Simulation summary

| Formula | Symmetry | System | measured | Method | Result |
|---|---|---|---|---|---|
| Tb3Al | Pm-3m | +2% uniaxial strain along [111], other dimensions held | - | rSCAN | magnetic moment per atom 4.95 Bohr magnetons per atom |
| monoclinic PbGe3Se4 | Pm, No. 6 | +3% biaxial strain parallel to (001), zero out-of-plane strain | - | rev-vdW-DF2 | calculated smallest valence-to-conduction band gap at the same k-point 0.801 eV |
| zinc-blende gallium(III) nitride | - | ε_biax = +2% in the (110) plane | unstrained GaN (cubic, F-43m): band gap 3.3 eV | HSE06@PBE | calculated smallest valence-to-conduction band gap at the same k-point 2.646 eV |
| cubic NaLiSiH6 | F-43m, No. 216 | +1% strain applied along the [111] axis | - | PET-OMAD-S (machine-learned potential) | minimum optical phonon frequency ω_min at the Γ point (imaginary modes negative) -152.4 1/cm |
| TiSiC2 | P3m1 | - | - | PBE+D2 | volume per atom 11.7 Å³ per atom |
| monoclinic Pt4B3 | C2/c, No. 15 | - | - | PET-OMat-S (machine-learned potential) | enthalpy of formation -0.09 eV atom⁻¹ |
| LaCu2AlO4 | C2/m | - | - | SevenNet-l3i5+D3(BJ) (machine-learned potential) | volume per atom 13.6 Å³ per atom |
| CoCuAl2 | P4/mmm | at 5 GPa | - | revPBE | DOS within ~0.2 eV of EF 0.321 states/eV per atom; ⟨vF⟩ 6.378 10⁵ m/s; degree of spin polarisation around EF 9.34 %; max. atomic spin moment ms 0.560 μ_B |
| rutile GeO2 | P42/mnm | -0.5% biaxial strain in the (001) plane | unstrained GeO2 (P42/mnm): electronic permittivity 4.1 (in the basal plane); unstrained GeO2 (tetragonal, rutile, P42/mnm): refractive index 2.05 | PBE+D3(BJ)-ATM | minimum optical phonon frequency ω_min at the Γ point (imaginary modes negative) 144.1 1/cm; average ε∞ 4.502; directionally averaged long-wavelength refractive index 2.122 |
| cubic perovskite cesium trichlorostannate | - | - | band gap 2.83 eV (cubic perovskite, powder, 300 K, UV-visible diffuse reflectance) | GW (G0W0@LDA) | calculated band gap 1.61 eV |
| rhombohedral Hf2Zr5N7 | R-3m, No. 166 | ε_biax = -1.5% in the (0001) plane | - | PBE | DOS within ~0.4 eV of EF 0.324 states/eV per atom; E_strained − E_unstrained 7.859 meV per atom; half-trace of the in-plane stress tensor (compression negative) -6.915 GPa |
| tetragonal LuCuSSe | I4_1md, No. 109 | - | - | LDA | calculated smallest valence-to-conduction band gap at the same k-point 1.321 eV |